Task: estimate the DFT (PBEsol) result for Sr₄Mg₂P₃Cl₃ (C2/m).
Answer: mean atomic volume 27.8 A^3/atom

Q: What does DFT-LDA give for Pb on the In site (site 1 of 2) in In₂Al₂AsSb₃ (R3m) (1 in 8)?
A: The electronic DOS in a window of about ±0.4 eV centered on the Fermi energy is 0.120 states/eV per atom.

Task: estimate the DFT (PBE) result for LiCo₃Fe₃Si₃Ge (R3m).
Answer: mean atomic volume 11.8 A^3/atom

Task: estimate the DFT (PBEsol) result for the (100) facet of AgCuSn (I4/mmm) (6.2 Å film) (remark: doubtful: the cells may differ in a second way, such as a distortion that only some of them made, so their differences needn't come from the stated change).
Answer: electronic DOS in a window of about ±0.2 eV centered on the Fermi energy 0.415 states/eV per atom

Q: What does DFT (PBE) give for Ga on the Si site (site 3 of 5) in SnSi₅Ge₆ (P3m1) (1 in 15)?
A: The theoretical energy of the lowest unoccupied state relative to the highest occupied state is 0.000 eV.

Q: What does DFT (PBE) give for the neutral Ba vacancy in 2H-BaCoO₃ (30-atom cell, from the pure elements) (remark: doubtful: it includes the strain energy of another functional's geometry)?
A: The defect formation energy is 7.24 eV.

Task: estimate the DFT (PBEsol) result for Zn on the Cu site in CsCuO₂ (Cmcm) (12.5% Zn).
Answer: total magnetic moment per cell 1 μB and maximum local spin moment 0.196 μB

Q: What does PET-OMAD-S (machine-learned potential) give for 3C-AlN?
A: The mean atomic volume is 10.5 A^3/atom.
Experimentally, AlN (P63mc) has a volume of 10.43 Å³/atom (diffraction).